Ba2RuSnO6 (P4/mmm, #123) was studied in SevenNet-l3i5 (machine-learned potential), where its V/N equals 14.1 Å³/atom.
Within PBEsol, Sn3Ge2SiN8 (Pm, #6) (under uniaxial strain of +1.5% in the [100] direction) is found to have an electron effective mass m* of 0.19 m_0.
A 2D sheet of Hg6Si2O7 was studied in PBE, where its conduction band minimum below the vacuum level equals 3.61 eV.
Within AM05, Sn3In2O6 (I4/mmm, #139) (lattice parameters set to Pb3In2O6 values) (remark: doubtful: the gap is so narrow that the bands may be inverted) is found to have an electron effective mass m* of 0.33 m_0.
Experimentally, unstrained MoN (hexagonal) has a density of 9.2 g/cm³ (298 K). Experimentally, unstrained MoN (hexagonal, N superlattice, P63mc) has a = 5.725, c = 5.608 Å. δ-molybdenum mononitride (P6_3mc, #186) (+0.5% (0001) biaxial strain) was studied in PBE, where its length of lattice vector a equals 5.774 Å, its lattice parameter c equals 5.655 Å, its theoretical density equals 8.947 g cm⁻³, its mean nearest-neighbour distance equals 2.152 Å, its shortest Mo nearest-neighbour distance equals 2.139 Å and its longest Mo–X distance (X = first-shell neighbor) equals 2.231 Å.
Within MACE-MPA-0 (machine-learned potential), MgMn6Sn6 (P6/mmm) (-0.5% biaxial strain in the (0001) plane) is found to have a V/N of 18.1 Å³/atom.
GaSbO4 (gallium antimonate) (P3_121, #152) was studied in LDA, where its V/N equals 14.0 Å³/atom.
InLi3O2 (Cmme, #67) was studied in revPBE+D3(BJ) (remark: doubtful: it includes the strain energy of another functional's geometry), where its formation enthalpy equals -1.29 eV per atom.
Within PBE, Ba3GeO5 (I4/mcm, #140) (+0.5% (001) biaxial strain) is found to have a calculated lowest direct band-gap energy E_dir of 2.843 eV.
LuTaO4 (P-4m2) (at 5 GPa) was studied in HSE06@PBE, where its calculated bandgap equals 4.48 eV.
Within PBEsol, Au3Sb4Sn2 (P-3m1, #164) (remark: without LO-TO splitting) is found to have an ω_max(Γ) of 124 cm⁻¹.
Within MACE-MPA-0 (machine-learned potential), Ba2PtCdC6 (Fm-3m, #225) is found to have a bulk modulus of 63 GPa.
Hg4MgSeTe4 (I-4, #82) (under uniaxial strain of +0.75% in the [110] direction) was studied in r2SCANh, where its calculated bandgap equals 0.49 eV.
Hf3Nb4 (Fmm2) (-0.5% uniaxial strain along [010]) was studied in PBE, where its longest Nb–X distance (X = first-shell neighbor) equals 3.466 Å and its average Poisson strain equals 0.177 %.
Within r2SCAN, Mg2GeSiN4 (Pc) (at 2.5 GPa) is found to have a calculated bandgap of 4.18 eV.
Within PBEsol, GeSi2 (Imma, #74) (at 6 GPa) is found to have a longest Si–X distance (X = first-shell neighbor) of 2.358 Å and a relative volume variation of -5.920 %.
Bi4O4TeSe (Cmmm, #65) was studied in HSE06@PBE, where its calculated bandgap equals 0.71 eV.
A 2D sheet of Au2SO4 (aurous sulfate) was studied in HSE03, where its calculated bandgap equals 2.82 eV.
Within PET-MAD-S 1.6 (machine-learned potential), MoGeSi (I4mm, #107) (+3% (001) biaxial strain) is found to have a V/N of 14.9 Å³/atom.
Pb4SnSe5 (I4/mmm, #139) (+1.5% shear deformation between [100] and [001]) was studied in LDA, where its ΔE vs. the undeformed cell equals 0.336 meV per atom and its τ equals 0.261 GPa.
Measurements on Sr2NiMoO6 (I4/m) find an ordered moment of 1.88 μB (for Ni, 20 K, neutron powder diffraction). Within PBE, Sr2NiMoO6 (strontium nickel molybdate) (I4/m, #87) (remark: not the ground state) is found to have a maximum local spin moment of 1.563 μB.
SnGe (P6_3/mmc, #194) was studied in GFN1-xTB (tight binding) (remark: doubtful: it relaxed to a cell whose proportions differ from the given one's by over 8%), where its relative energy vs. the sphalerite-type polymorph equals -148.0 meV per atom.
Al7P6As (Cm) was studied in PET-MAD-S 1.6 (machine-learned potential), where its V/N equals 20.8 Å³/atom.
CaSrTi2O6 (P4mm, #99) was studied in SevenNet-l3i5 (machine-learned potential), where its V/N equals 12.2 Å³/atom.